First-principles data

Crystal  Space group  Theory  Bulk modulus [GPa]  experiment
MgHg$_2$Te$_3$  Imm2  PBEsol+D3(BJ)  48  -
ordered Mg$_{0.5}$Hg$_{0.25}$Zn$_{0.25}$Te  P-4m2  GGA-PBEsol  40  -
CsMgAuSe2  Cmme  GGA-PBEsol  22  -
In$_2$TeN  P4/mmm  GGA-PBEsol  69  -
CoPt$_4$Ni  P4/mmm  r2SCAN meta-GGA  244  -
NaPdO6Br  P312  SevenNet-0+D3(BJ) (machine-learned potential)  49  -
α-gallium oxide  -  r2SCAN meta-GGA  233  bulk modulus 220 GPa (powder, synchrotron X-ray diffraction in a diamond-anvil cell)
WMo$_2$S$_4$Te$_2$  Cm  rVV10  50  -
Li4AgBr5  R3m  GGA-PBEsol  22  -
Rb$_4$HgP$_2$  R-3m  GAM  14  -
Zr3NiAgCuAl3  P-6  PET-OMat-S (machine-learned potential)  116  -
chalcopyrite ZnGeSb$_2$  I-42d  GGA-PBEsol  52  -